GGA-PBEsol predicts that monoclinic C3Ge4Si6Sn (Cm) (ε_[100] = +1.5%, uniaxial) has a unit-cell edge length a of 11.11 Å, a lattice parameter b of 3.160 Å, a lattice constant c of 12.97 Å, a calculated density of 4.498 g/cm^3, an average distance from each atom to its closest neighbor of 2.143 Å and a minimum first-shell distance around Ge of 2.319 Å.

r²SCAN gives Ta5W3 (R32) (-1% uniaxial strain along [0001]) a unit-cell edge length a of 7.406 Å, a lattice constant c of 8.876 Å, a calculated density of 17.21 g/cm^3, an average distance from each atom to its closest neighbor of 2.664 Å, a minimum first-shell distance around W of 2.600 Å and a longest W bond length in the first coordination shell of 3.319 Å.

r²SCAN gives monoclinic CSi (P21/m) (at p = 2.5 GPa) a unit-cell edge length a of 4.340 Å, a lattice parameter b of 2.915 Å, a lattice constant c of 6.599 Å, a calculated density of 3.190 g/cm^3 and an average distance from each atom to its closest neighbor of 1.725 Å. When CSi (4H, P63mc) at ambient pressure is measured, the density is 3.2 g/cm³.

HSE predicts that monoclinic HgPb5S6 (C2/m) (-0.8% isotropic strain within the (001) plane) has a unit-cell edge length a of 7.204 Å, a lattice parameter b of 12.30 Å, a lattice constant c of 7.351 Å, a calculated density of 7.739 g/cm^3, an average distance from each atom to its closest neighbor of 2.818 Å and a minimum first-shell distance around Pb of 2.835 Å.

r²SCAN predicts that ZnS (P3m1) has a unit-cell edge length a of 3.810 Å, a lattice constant c of 62.25 Å, a calculated density of 4.134 g/cm^3 and an average distance from each atom to its closest neighbor of 2.333 Å. In experiments on it, a = 3.82, c = 62.6 Å (diffraction). In experiments on ZnS (phase not stated), the density is 4.079 g/cm³ (300 K).

HSE06+D3 predicts that CaAt2 (P-3m1) (+1% biaxial strain in the (0001) plane) has a unit-cell edge length a of 4.635 Å, a lattice constant c of 7.318 Å, a calculated density of 5.611 g/cm^3, an average distance from each atom to its closest neighbor of 3.244 Å, a minimum first-shell distance around At of 3.244 Å and a longest At bond length in the first coordination shell of 3.244 Å.

r²SCAN gives Ta2Ru4CoNi (P4/mmm) (-1% uniaxial strain along [001]) a unit-cell edge length a of 3.831 Å, a lattice constant c of 7.457 Å, a calculated density of 13.41 g/cm^3, an average distance from each atom to its closest neighbor of 2.672 Å, a minimum first-shell distance around Co of 2.672 Å and a longest Co bond length in the first coordination shell of 2.709 Å.

r²SCAN predicts that monoclinic Pt2Si4Zr3 (C2/m) has a unit-cell edge length a of 9.939 Å, a lattice parameter b of 4.045 Å, a lattice constant c of 7.960 Å, a calculated density of 8.555 g/cm^3, an average distance from each atom to its closest neighbor of 2.500 Å and an angle between the a and c axes of the conventional cell of 109.7 degrees.

r²SCAN predicts that Ni3Pd3InSn (Pm) (+1% biaxial strain in the (010) plane) has a unit-cell edge length a of 5.545 Å, a lattice parameter b of 4.355 Å, a lattice constant c of 5.569 Å, a calculated density of 10.36 g/cm^3, an average distance from each atom to its closest neighbor of 2.654 Å and a minimum first-shell distance around In of 2.688 Å.

r²SCAN gives trigonal CoO6PdSr (P-31m) a unit-cell edge length a of 4.998 Å, a lattice constant c of 10.87 Å, a calculated density of 4.930 g/cm^3, an average distance from each atom to its closest neighbor of 1.961 Å, a minimum first-shell distance around Co of 1.845 Å and a longest Co bond length in the first coordination shell of 1.845 Å.

r2SCAN+D3(BJ) gives SnPt3Te8 (P-3m1) (-1% biaxial strain in the (0001) plane) a unit-cell edge length a of 4.028 Å, a lattice constant c of 22.15 Å, a calculated density of 9.203 g/cm^3, an average distance from each atom to its closest neighbor of 2.760 Å, a minimum first-shell distance around Te of 2.685 Å and a longest Te bond length in the first coordination shell of 3.480 Å.

HSE predicts that monoclinic Br4I2K2Te (C2/m) (-1% isotropic strain within the (010) plane) has a unit-cell edge length a of 13.53 Å, a lattice parameter b of 7.845 Å, a lattice constant c of 7.952 Å, a calculated density of 3.696 g/cm^3, an average distance from each atom to its closest neighbor of 2.918 Å and a minimum first-shell distance around Te of 2.707 Å.

GGA-PBEsol gives MnCo3Ni12 (P4/mmm) a unit-cell edge length a of 3.475 Å, a lattice constant c of 13.94 Å, a calculated density of 9.235 g/cm^3 and an average distance from each atom to its closest neighbor of 2.448 Å.

r²SCAN predicts that GeSb2S2Te2 (Pmm2) has a unit-cell edge length a of 5.745 Å, a lattice parameter b of 5.962 Å, a lattice constant c of 12.06 Å, a calculated density of 5.109 g/cm^3 and an average distance from each atom to its closest neighbor of 2.585 Å.

r²SCAN predicts that tetragonal Se4Ti5 (I4/m) (at p = 5 GPa) has a unit-cell edge length a of 9.523 Å, a lattice constant c of 3.438 Å, a calculated density of 5.914 g/cm^3, an average distance from each atom to its closest neighbor of 2.567 Å, a minimum first-shell distance around Se of 2.554 Å and a longest Se bond length in the first coordination shell of 2.674 Å.

r2SCAN+D3(BJ) gives trigonal S4SeTeTi3 (P3m1) (at p = 2 GPa) a unit-cell edge length a of 3.441 Å, a lattice constant c of 17.32 Å, a calculated density of 4.472 g/cm^3, an average distance from each atom to its closest neighbor of 2.470 Å, a minimum first-shell distance around S of 2.417 Å and a longest S bond length in the first coordination shell of 2.427 Å.

r²SCAN gives orthorhombic GaSi3Sr4 (Pmm2) (ε_[001] = -0.5%, uniaxial) a unit-cell edge length a of 4.149 Å, a lattice parameter b of 4.796 Å, a lattice constant c of 11.45 Å, a calculated density of 3.675 g/cm^3, an average distance from each atom to its closest neighbor of 2.909 Å and a minimum first-shell distance around Ga of 2.550 Å.

r²SCAN gives cubic Ba2FeO6Pb (Fm-3m) (at p = 12 GPa) (remark: not the ground state) a unit-cell edge length a of 8.020 Å, a calculated density of 8.158 g/cm^3, an average distance from each atom to its closest neighbor of 2.104 Å, a minimum first-shell distance around Pb of 2.118 Å, a longest Pb bond length in the first coordination shell of 2.118 Å and a volume change of -6.949 %.

r²SCAN predicts that tetragonal Al2Ni3Zn (P4/mmm) has a unit-cell edge length a of 2.851 Å, a lattice constant c of 8.625 Å, a calculated density of 7.000 g/cm^3 and an average distance from each atom to its closest neighbor of 2.462 Å.

GGA-PBEsol gives trigonal ErO8Rb3V2 (P-3m1) (remark: not the ground state) a unit-cell edge length a of 5.951 Å, a lattice constant c of 7.793 Å, a calculated density of 4.540 g/cm^3, an average distance from each atom to its closest neighbor of 1.986 Å, a minimum first-shell distance around Er of 2.231 Å and a longest Er bond length in the first coordination shell of 2.231 Å.

GGA-PBEsol gives orthorhombic Al5Mn3 (Cmmm) (+0.75% isotropic strain within the (001) plane) a unit-cell edge length a of 7.588 Å, a lattice parameter b of 7.630 Å, a lattice constant c of 3.742 Å, a calculated density of 4.595 g/cm^3, an average distance from each atom to its closest neighbor of 2.595 Å and a minimum first-shell distance around Mn of 2.547 Å.

r²SCAN predicts that In7GaSb8 (P-4m2) has a unit-cell edge length a of 4.602 Å, a lattice constant c of 26.02 Å, a calculated density of 5.565 g/cm^3, an average distance from each atom to its closest neighbor of 2.811 Å, a minimum first-shell distance around Ga of 2.718 Å and a longest Ga bond length in the first coordination shell of 2.718 Å.

r²SCAN predicts that hexagonal GeNiTi (P-62m) (at p = 5 GPa) has a unit-cell edge length a of 6.151 Å, a lattice constant c of 3.666 Å, a calculated density of 7.432 g/cm^3, an average distance from each atom to its closest neighbor of 2.438 Å, a minimum first-shell distance around Ni of 2.355 Å and a longest Ni bond length in the first coordination shell of 2.915 Å. In experiments on GeNiTi (NiTiSi type, Pnma) at ambient pressure, the density is 7.11 g/cm³ (293 K, X-ray density, X-ray diffraction).

r2SCAN+D3(BJ) gives orthorhombic LuSe5 (Cmcm) a unit-cell edge length a of 3.859 Å, a lattice parameter b of 14.88 Å, a lattice constant c of 11.18 Å, a calculated density of 5.896 g/cm^3, an average distance from each atom to its closest neighbor of 2.608 Å and a minimum first-shell distance around Se of 2.409 Å.

r2SCAN+D3(BJ) predicts that HfTe5 (Cmcm) has a unit-cell edge length a of 3.992 Å, a lattice parameter b of 14.72 Å, a lattice constant c of 13.66 Å, a calculated density of 6.754 g/cm^3, an average distance from each atom to its closest neighbor of 2.882 Å and a minimum first-shell distance around Te of 2.758 Å. In the lab, it shows a = 3.971, b = 14.499, c = 13.729 Å (295 K, powder diffraction, on the paper's own axes) and a density of 6.806 g/cm³ (298 K, pycnometry).

r²SCAN gives monoclinic CaO6V2 (C2/m) (-1.2% isotropic strain within the (001) plane) a unit-cell edge length a of 9.995 Å, a lattice parameter b of 3.598 Å, a lattice constant c of 7.209 Å, a calculated density of 3.133 g/cm^3, an average distance from each atom to its closest neighbor of 1.778 Å and a minimum first-shell distance around V of 1.632 Å. Experimentally, CaO6V2 (C2/m) has a = 10.049, b = 3.671, c = 7.033 Å (powder XRD, on the paper's own axes).

HSE06+D3 predicts that monoclinic Cl2CrO2 (P21) (at p = 1 GPa) has a unit-cell edge length a of 6.316 Å, a lattice parameter b of 4.863 Å, a lattice constant c of 6.998 Å, a calculated density of 2.494 g/cm^3, an average distance from each atom to its closest neighbor of 1.765 Å and a minimum first-shell distance around O of 1.550 Å.

r2SCAN+D3(BJ) gives monoclinic S8Sn2TaZr (P2/m) (+2.4% isotropic strain within the (100) plane) a unit-cell edge length a of 8.472 Å, a lattice parameter b of 3.669 Å, a lattice constant c of 8.939 Å, a calculated density of 4.595 g/cm^3, an average distance from each atom to its closest neighbor of 2.521 Å and a minimum first-shell distance around Ta of 2.435 Å.

r2SCAN+rVV10 gives monoclinic Bi3GaS3Te3 (Pm) (+1.2% isotropic strain within the (001) plane) a unit-cell edge length a of 7.216 Å, a lattice parameter b of 4.167 Å, a lattice constant c of 10.49 Å, a calculated density of 6.492 g/cm^3, an average distance from each atom to its closest neighbor of 2.681 Å and a minimum first-shell distance around Te of 2.692 Å.

GGA-PBEsol predicts that monoclinic Co4Fe3Pd (Pm) (-1.5% isotropic strain within the (001) plane) has a unit-cell edge length a of 5.584 Å, a lattice parameter b of 2.735 Å, a lattice constant c of 5.927 Å, a calculated density of 9.350 g/cm^3, an average distance from each atom to its closest neighbor of 2.402 Å and a minimum first-shell distance around Pd of 2.537 Å.

r²SCAN predicts that monoclinic As3GeInZn (Cm) (+1.5% isotropic strain within the (001) plane) has a unit-cell edge length a of 13.79 Å, a lattice parameter b of 4.163 Å, a lattice constant c of 5.765 Å, a calculated density of 5.305 g/cm^3, an average distance from each atom to its closest neighbor of 2.479 Å and a minimum first-shell distance around In of 2.631 Å.

GGA-PBEsol gives orthorhombic KNaO6Ta2 (Amm2) (at p = 5 GPa) a unit-cell edge length a of 7.876 Å, a lattice parameter b of 5.571 Å, a lattice constant c of 5.571 Å, a calculated density of 7.064 g/cm^3, an average distance from each atom to its closest neighbor of 2.126 Å and a minimum first-shell distance around O of 1.953 Å.